With DFT-PBEsol, we obtain for VZrCSi (space group P4/mmm) a theoretical Eg of 0.00 eV.
Calculations on tetragonal Pd2Si2Zr (space group I4/mmm, #139) with DFT-r2SCAN yield an electronic DOS in a window of about ±0.2 eV centered on the Fermi energy of 0.485 states/eV per atom.
Calculations on cubic Ag2CdZr (space group Fm-3m, #225) with DFT (LDA) yield a volume per atom of 17.8 A^3/atom.
Experimentally, SrTe (Fm-3m) has a smallest direct gap of 3.6 eV (optical spectroscopy). With HSE06@PBE, we obtain for rock salt SrTe (space group Fm-3m, #225) a theoretical Eg of 2.39 eV.
In experiments on unstrained C (diamond, Fd-3m), the electron mass is 0.386 m_e (single crystal, conductivity, time-resolved cyclotron resonance). Calculations on cubic diamond (C) ((001) biaxial strain, ε∥ = +2%, ε⊥ = 0) with DFT-PBEsol yield an effective mass of electrons of 0.40 m₀.
With HSE06@PBE, we obtain for CaCN2 (space group R-3m) (on the lattice of CdCN2) a theoretical minimum vertical band gap of 5.792 eV.
Calculations on trigonal Mg3Sb2 (space group P-3m1, #164) (at p = 1 GPa) with DFT-PBE yield a theoretical minimum vertical band gap of 1.206 eV.
Measurements on TiNiSn (F-43m) find a Poisson's ratio of 0.271 (half-Heusler, polycrystal, RUS) and a Debye temperature of 417 K (calorimetric, low-temperature specific heat). Calculations on half-Heusler TiNiSn (space group F-43m) with DFT-PBEsol yield a Poisson's ratio (Voigt–Reuss–Hill average) of 0.273, a polycrystalline longitudinal sound velocity of 5.652 km/s, a vt (polycrystal) of 3.159 km/s and an elastic Debye temperature θD of 408.3 K.
Calculations on tetragonal C2Ca (space group I4/mmm, #139) (at p = 5 GPa) with DFT-PBEsol yield a theoretical Eg of 0.72 eV.
Calculations on antifluorite Li2S ((111) biaxial strain, ε∥ = +2.4%, ε⊥ = 0) with AM05 yield an effective mass of electrons of 0.41 m₀.
With PET-MAD-S 1.6 (machine-learned potential), we obtain for tetragonal CVW (space group I-4m2, #119) a B0 of 252 GPa.
With PET-OMAD-S (machine-learned potential), we obtain for H-phase AlNTi2 (ε_biax = -2.4% in the (0001) plane) a ΔE vs. the undeformed cell of 14.23 meV/atom and a mean in-plane stress (negative in compression) of -7.764 GPa.
With DFT-PBEsol, we obtain for tetragonal AsB4PSb2 (space group I-42m, #121) (remark: without LO-TO splitting) a highest-frequency Γ mode without LO–TO splitting of 700 cm-1.
With DFT-PBEsol, we obtain for SnGe (space group F-43m) (+1.5% biaxial strain in the (001) plane) a B0 of 49 GPa.
Experimentally, BN (wurtzite, P63mc) at ambient pressure has a = 2.55, c = 4.213 Å and a density of 3.487 g/cm³. Calculations on w-BN (at p = 2.5 GPa) with DFT-PBEsol yield an a-axis length of 2.537 Å, a c-axis lattice parameter of 4.196 Å, a density ρ of 3.524 g/cm^3, a mean NN distance of 1.557 Å, a min. B–1NN distance of 1.557 Å and a longest B bond length in the first coordination shell of 1.571 Å.
Calculations on trigonal AlGa2N3 (space group P3m1, #156) with DFT (LDA) yield an effective mass of electrons of 0.22 m₀.
With PET-MAD-S 1.6 (machine-learned potential), we obtain for rutile SnO2 (space group P42/mnm) (+3% biaxial strain in the (001) plane) a ΔE vs. the undeformed cell of 19.86 meV/atom and a mean in-plane stress (negative in compression) of 8.288 GPa.
Calculations on orthorhombic Li5NaS3 (space group Imm2, #44) with HSE06@PBE yield a theoretical Eg of 4.40 eV.
With LAK, we obtain for BaMg2Sb2 (space group P-3m1) a theoretical Eg of 1.29 eV.
With DFT-PBEsol, we obtain for hexagonal Li3P a harmonic mean of the directional hole effective masses of 0.650 m₀, a Voigt–Reuss–Hill shear modulus of 35.46 GPa, a Hill Young's modulus EH of 82.54 GPa, an elastic constant C11 of 101.9 GPa and an elastic constant C12 of 22.07 GPa.
With GFN1-xTB (tight binding), we obtain for rhombohedral ordered Ge0.5Si0.5C (space group R3m, #160) (ε_biax = +0.8% in the (0001) plane) a harmonic mean of the directional hole effective masses of 0.463 m₀, a ΔE vs. the undeformed cell of 1.949 meV/atom and a mean in-plane stress (negative in compression) of 3.165 GPa.
With DFT-PBEsol, we obtain for Al4Sb3As (space group R3m) a ΔHf of -0.16 eV per atom.
With DFT-PBEsol, we obtain for chalcopyrite-type N2NaP (ε_biax = +3% in the (001) plane) a lowest Γ-point phonon frequency excluding acoustic modes (imaginary reported as negative) of 144.7 cm-1, an average κL at 300 K of 13.84 W/(m K), a κL (⊥ c, 300 K) of 15.18 W/(m K), a κph ∥ c at 300 K of 11.17 W/(m K) and a lattice thermal conductivity (κxx + κyy + κzz)/3 at 300 K with one isotope per element of 13.85 W/(m K).
When Mg0.5Zn0.5O (alloy) is measured, the band gap is 4.5 eV (film, metastable solid solution). With PBE+rVV10L+U, we obtain for trigonal ordered Mg0.5Zn0.5O (space group P3m1, #156) (ε_biax = +1% in the (0001) plane) a theoretical Eg of 2.22 eV.
Calculations on tetragonal In2N4ScY (space group P4mm, #99) with DFT-PBE (remark: doubtful) yield a harmonic mean of the directional hole effective masses of 0.754 m₀.
Calculations on Cu with TPSS yield an electronic DOS in a window of about ±0.2 eV centered on the Fermi energy of 0.294 states/eV per atom and a mean carrier speed at the Fermi energy of 11.07 10⁵ m/s.
Experimentally, unstrained F2Zn (P42/mnm) has a band gap of 7.0 eV. Calculations on tetragonal F2Zn (ε_biax = +3% in the (001) plane) with HSE06@PBE yield a theoretical Eg of 6.04 eV.
Experiment gives Al2Se4Zn (I-4) a density of 4.37 g/cm³ (chalcopyrite type) and a = 5.503, c = 10.9 Å (defect chalcopyrite, 298 K). Calculations on tetragonal Al2Se4Zn (space group I-4, #82) with DFT-PBEsol yield a density ρ of 4.380 g/cm^3, a mean NN distance of 2.414 Å, an a-axis length of 5.519 Å, a c-axis lattice parameter of 10.83 Å and an average nearest-neighbor distance around Al (CN = 4) of 2.407 Å.
In the lab, unstrained S2Sn (P-3m1) shows an electron mobility of 51.5 cm²/(V s) (295 K, Hall mobility, highest value in a review's table). Calculations on 2H-S2Sn (space group P-3m1, #164) (ε_biax = +1% in the (0001) plane) with PBEsol on HSE06 bands + SOC yield an electron mobility averaged over all directions at 300 K of 73.63 cm²/Vs, a mean μe in the strained plane at 300 K of 77.40 cm²/Vs, a μe at 300 K (⊥ strained plane) of 66.08 cm²/Vs, an isotropically averaged hole mobility (T = 300 K) of 19.68 cm²/Vs, an average hole drift mobility in the plane of strain at 300 K of 5.987 cm²/Vs and a component of the hole mobility tensor normal to the strained plane at 300 K of 47.05 cm²/Vs.
Calculations on Li2PdH2 (space group I4/mmm) with DFT-PBE yield a ρ0λ along c of 393.9 10⁻¹⁶ Ω m².
With PW91, we obtain for C15 TaV2 (ε_biax = +3% in the (001) plane) an electronic DOS in a window of about ±0.2 eV centered on the Fermi energy of 1.240 states/eV per atom, a ΔE vs. the undeformed cell of 17.69 meV/atom and a mean in-plane stress (negative in compression) of 6.429 GPa.
In experiments on Li (Im-3m), the resistivity is 8.6 μΩ cm (bcc). Calculations on bcc Li (I-43d starting geometry) with DFT-PBEsol yield an electrical resistivity at 300 K of 11.1 μΩ cm.